IrNiO4 in I41md by r2SCAN+U → theoretical band gap 0.00 eV
AgCuFeF6 in C2 by r2SCAN → density 4.61 g/cm³, cohesive energy 3.86 eV/atom
SrNiC2N2 in R-3m by r2SCAN → volume 19.9 Å³ per atom
BaSiB2O6 in R-3 by r2SCAN → energy of formation -2.88 eV per atom
HfPdAl in P-62m by r2SCAN → energy of formation -0.77 eV per atom
Mn4F11 in P1 by r2SCAN+U+rVV10 → energy of formation -2.73 eV per atom
CsCl-type ZnAu by r2SCAN → bulk modulus 136 GPa [expt.: bulk modulus = 138.4 GPa (single crystal, from measured elastic constants)]
NbO2I in Pnma by HSE06 → theoretical band gap 1.79 eV